First-principles data

Experimentally, unstrained ZrN (Fm-3m) has a density of 7.1 g/cm³.
Task: estimate the PBEsol result for rocksalt ZrN ((110) plane strained biaxially by +4.5%).
Answer: D_calc 6.986 g/cm3, mean NN distance 2.296 Å, shortest center-to-vertex distance in the N coordination polyhedron 2.296 Å, first-shell N bond distance (max.) 2.378 Å and strain component in the direction normal to (110) -2.862 %

Task: estimate the PBEsol result for In3Al4P3As4 (space group R3m).
Answer: computed min. direct gap 0.800 eV

Task: estimate the PBE+D3(BJ) result for ZrTiS2Se2 (space group #6) ((100) plane strained biaxially by +1.2%).
Answer: a-axis lattice constant 5.747 Å, b-axis length 3.598 Å, lattice parameter c 6.234 Å, D_calc 4.652 g/cm3, mean NN distance 2.502 Å and shortest center-to-vertex distance in the Se coordination polyhedron 2.575 Å

Task: estimate the PBE result for a sheet of HfNbS4.
Answer: vacuum work function 5.41 eV

Task: estimate the PBE result for NbMoRuCo (space group #47) ((001) plane strained biaxially by -1.2%).
Answer: first-shell Co bond distance (max.) 2.793 Å and strain component in the direction normal to (001) 1.677 %

Q: What does PET-OMat-S (machine-learned potential) give for Zr4Co7Ge6 (space group Im-3m)?
A: The cell volume per atom is 14.4 Å^3/atom.

Task: estimate the PBE result for Fe3Pt2Ni3 (space group #47).
Answer: cell volume per atom 12.6 Å^3/atom

Q: What does PBE give for Y4CdAs4S (space group #160) (ε = +2% along [0001], all other strain components zero)?
A: The me* is 0.35 m₀.

Task: estimate the PBEsol result for PdNiGe2 (space group #11).
Answer: ΔEf -0.43 eV atom⁻¹

Task: estimate the HSE06 result for CsAu3S2 (space group #164).
Answer: computed Eg 2.50 eV

Q: What does PBEsol give for CdHF (space group #216)?
A: The cell volume per atom is 12.4 Å^3/atom.

Task: estimate the PBEsol result for Cu3Ni3In2Sb2 (space group #25) (-3.6% biaxial (001) strain at constant perpendicular cell length).
Answer: mean NN distance 2.430 Å, shortest center-to-vertex distance in the In coordination polyhedron 2.515 Å and first-shell In bond distance (max.) 2.803 Å

Q: What does MEAM (force field) give for CoAl3 (space group Pm-3m) (+3% uniaxial strain along [111])?
A: The cell volume per atom is 14.0 Å^3/atom.

Q: What does PBE give for ZnSiO3 (space group #72) (+1.2% strain applied along the [001] axis)?
A: The me* is 0.45 m₀.

Q: What does PBE+D3(BJ) give for AlB3P4 (space group #44)?
A: The D_calc is 2.266 g/cm3, the mean NN distance is 1.910 Å, the a-axis lattice constant is 3.336 Å, the b-axis length is 13.47 Å, the lattice parameter c is 5.977 Å and the first-shell ⟨d⟩ at the P site is 1.911 Å.

Task: estimate the BLYP result for VTaO4 (space group #109) (remark: doubtful: it includes the strain energy of another functional's geometry).
Answer: ΔEf -2.85 eV atom⁻¹

Q: What does HSEsol give for Al7GaN4P4 (space group Pm) (at 6 GPa)?
A: The computed min. direct gap is 0.385 eV.

Q: What does PW91 give for Cd2BiCl (space group #160) (remark: doubtful: it includes the strain energy of another functional's geometry)?
A: The ΔEf is -0.27 eV atom⁻¹.

Experiment gives WMoSe4 (alloy, P63/mmc) a smallest direct gap of 1.56 eV (optical absorption at room temperature).
Task: estimate the optB88-vdW result for WMoSe4 (space group P-6m2).
Answer: computed min. direct gap 1.188 eV

Task: estimate the rev-vdW-DF2 result for SeBr (space group Aea2) (+1.6% biaxial strain in the (010) plane).
Answer: first-shell Br bond distance (max.) 2.464 Å and strain component in the direction normal to (010) -0.723 %

Task: estimate the PBE+D3(BJ) result for TaWAs2Cl2 (space group #187).
Answer: a-axis lattice constant 3.020 Å, lattice parameter c 13.96 Å, D_calc 8.821 g/cm3, mean NN distance 2.624 Å, shortest center-to-vertex distance in the W coordination polyhedron 2.534 Å and first-shell W bond distance (max.) 2.534 Å

Q: What does MACE-MPA-0 (machine-learned potential) give for MnAu2 (space group #139) ((001) plane strained biaxially by +1.5%)?
A: The E_strain is 3.202 meV per atom and the average in-plane stress (tensile positive) is 1.987 GPa.

Task: estimate the EAM (force field) result for Ti7Ag3Al4 (space group P4mm).
Answer: K0 83 GPa

Q: What does PBE give for Mn8PdSi2Sb4 (space group #121)?
A: The cell volume per atom is 15.4 Å^3/atom.

Q: What does HSE06 give for In5GaAs6 (space group #8) ((001) plane strained biaxially by +2.4%) (remark: doubtful: the gap is so narrow that the bands may be crossed or inverted)?
A: The computed Eg is 0.10 eV.

Experimentally, TaIr (Pmma) has a volume of 15.47 Å³/atom (diffraction).
Task: estimate the r2SCAN result for TaIr (space group #123).
Answer: cell volume per atom 15.9 Å^3/atom

Q: What does PBE+D3(BJ) give for SnO2 (space group #194) (remark: doubtful)?
A: The reciprocal of the direction-averaged inverse hole effective mass is 2.932 m₀.

Task: estimate the revTPSS result for TaNi3Cu3Ga (space group #47) (pressure: 8 GPa).
Answer: DOS within ~0.2 eV of EF 0.905 states/eV per atom

Task: estimate the PET-OMat-S (machine-learned potential) result for CuAl2-type Ta2Ni.
Answer: ΔEf -0.24 eV atom⁻¹

Q: What does PBEsol give for HfVB2 (space group #31)?
A: The cell volume per atom is 10.8 Å^3/atom.

Task: estimate the HSE06@PBE result for GeSi2O6 (space group #21) ((010) plane strained biaxially by +2%).
Answer: computed Eg 6.43 eV

Q: What does PET-OMat-S (machine-learned potential) give for Ni3Ag3Sn2 (space group #6) (-0.8% strain applied along the [100] axis)?
A: The cell volume per atom is 16.2 Å^3/atom.